First-principles data

Calculations on Sr3CaLi2 (P4/mmm) (on the lattice of Sr3CaZn2) with PBEsol yield a phonon-induced electrical resistivity parallel to the basal plane at 300 K of 25.28 micro-ohm cm, a phonon resistivity ρ<sub>ph</sub> parallel to c at T = 300 K of 35.13 micro-ohm cm, a total EPC strength λ of 0.274 and an electronic mean free path at T = 300 K of 7.647 nm. Calculations on orthorhombic AuRb<sub>2</sub>Br<sub>3</sub>Cl (Amm2) with AM05 yield a volume of 36.8 Å³/atom. With TASK, we obtain for rhombohedral ordered Mg<sub>0.8</sub>Zn<sub>0.2</sub>Se (R-3m) a m<sub>h</sub>* (harmonic average over directions) of 0.648 m_0. Calculations on rhombohedral RuLiF<sub>6</sub> (R-3) with AK13 yield a magnetization M of 0.38 Bohr magnetons per atom. Calculations on NaCl-type SrO with PBEsol yield an ε(0) of 19.7. Measurements on SrO (Fm-3m) find a static permittivity of 13.3 (273 K, dielectric measurement at 2 MHz). Calculations on YScAu4 (C2/m) with HSE06 yield an enthalpy of formation of -0.88 eV per atom. With PBEsol0, we obtain for monoclinic Ga<sub>3</sub>AlInPAs<sub>4</sub> (Cm) a computed band gap of 2.21 eV. Calculations on tetragonal Al<sub>7</sub>La<sub>2</sub>Mg (P-4m2) with PET-OMat-S (machine-learned potential) yield a Hill-averaged shear modulus G<sub>H</sub> of 33.31 GPa, an E<sub>VRH</sub> of 85.12 GPa, a stiffness matrix element C11 of 97.82 GPa, a stiffness matrix element C12 of 38.21 GPa, a stiffness matrix element C13 of 49.73 GPa and a stiffness matrix element C33 of 106.2 GPa. With LDA+U, we obtain for tetragonal NbCs<sub>2</sub>F<sub>4</sub> (I4/mmm) (lattice fixed to that of Cs<sub>2</sub>VF<sub>4</sub>) a N(E) within ~0.4 eV of E<sub>F</sub> of 0.704 states/eV per atom. Calculations on MgTe (Fm-3m) with HSE06 yield a computed minimum direct band gap of 3.026 eV. In the lab, MgTe (F-43m) shows a band gap of 3.5 eV (quoted in the Experimental column of Table 1). Calculations on tetragonal Mg<sub>2</sub>Sr<sub>2</sub>SiGe (P4mm) (-0.75% uniaxial strain parallel to [110]) with PET-OMAD-S (machine-learned potential) (remark: without LO-TO splitting) yield a highest optical phonon frequency at Γ of 285 cm-1. Calculations on C15 TaV2 (Fd-3m) (+0.8% biaxial strain in the (111) plane) with r²SCAN yield a volume of 15.0 Å³/atom. In experiments on unstrained TaV2 (Fd-3m), the volume is 15.29 Å³/atom (diffraction).